| crystal | symmetry | system | theory | remark | result | observed |
|---|---|---|---|---|---|---|
| HgBe3STe3 | Amm2 | - | PBEsol | - | highest zone-centre vibration of the computed cell 528.8 cm⁻¹ | - |
| Hf2MoN3 | Immm | - | PET-MAD-S 1.6 (machine-learned potential) | - | volume 11 Å³/atom | - |
| RbTlPb2Cl6 | R3 | - | HSE06 | - | calculated band gap 3.7 eV | - |
| SrMgSSe | R3m | - | r2SCAN | - | lowest optical phonon at the zone centre (negative if imaginary) 117.5 cm⁻¹; mean lattice thermal conductivity at 300 K 2.472 W/(m K); lattice thermal conductivity across the c axis at 300 K 2.309 W/(m K); lattice thermal conductivity along the c axis at 300 K 2.798 W/(m K); mean lattice thermal conductivity at 300 K with a single isotope of each element 2.496 W/(m K) | - |
| B2 NiAl | Pm-3m | +2% uniaxial strain along [110] | PET-MAD-S 1.6 (machine-learned potential) | - | lowest optical phonon at the zone centre (negative if imaginary) 288.6 cm⁻¹ | - |
| CaCuO2 | P4/mmm | +1.5% uniaxial strain parallel to [110] | LDA | - | density of states within about 0.2 eV of the Fermi level 0.175 states/eV per atom; mean Fermi velocity 6.687 10⁵ m/s; energy relative to the unstrained cell 2.445 meV/atom; uniaxial stress, positive in tension 4.975 GPa | - |
| niobium (Nb) | Fd-3m | - | HSE06 | - | density of states within about 0.2 eV of the Fermi level 0.646 states/eV per atom | - |
| ordered PbGe0.25Sn0.75 | Amm2 | - | HSE06 | - | volume 37 Å³/atom | - |
| MgCd3TeS3 | Cm | - | PBEsol | - | volume 26 Å³/atom | - |
| ordered AlP0.5As0.5 | P3m1 | at a pressure of 1 GPa | WC | - | calculated band gap 1.6 eV | - |
| Rb2NbSeBr4Cl | I4mm | - | PBEsol | doubtful | mean electron mass 1.18 m_e | - |
| white tin (tin) | - | +1.6% biaxial strain parallel to (100), zero out-of-plane strain | OFR2 | - | calculated band gap 0.0 eV | unstrained Sn (I41/amd): band gap 0 eV (a metal, no gap) |
| HfNi6Al | P-6m2 | - | HSE06 | - | density of states within about 0.2 eV of the Fermi level 0.225 states/eV per atom | - |
| NiAs-type chromium monotelluride | P63/mmc | - | r2SCAN | - | volume 24 Å³/atom | volume 21.31 Å³/atom (diffraction) |
| CaZrSb2 | Cm | - | PET-MAD-S 1.6 (machine-learned potential) | - | volume 29 Å³/atom | - |
| ordered CdSn0.5Ge0.5P2 | I-4 | under biaxial strain of +1.2% in the (100) plane | MACE-MPA-0+D3(BJ) (machine-learned potential) | - | energy relative to the unstrained cell 1.403 meV/atom; mean in-plane stress, positive in tension 0.782 GPa | - |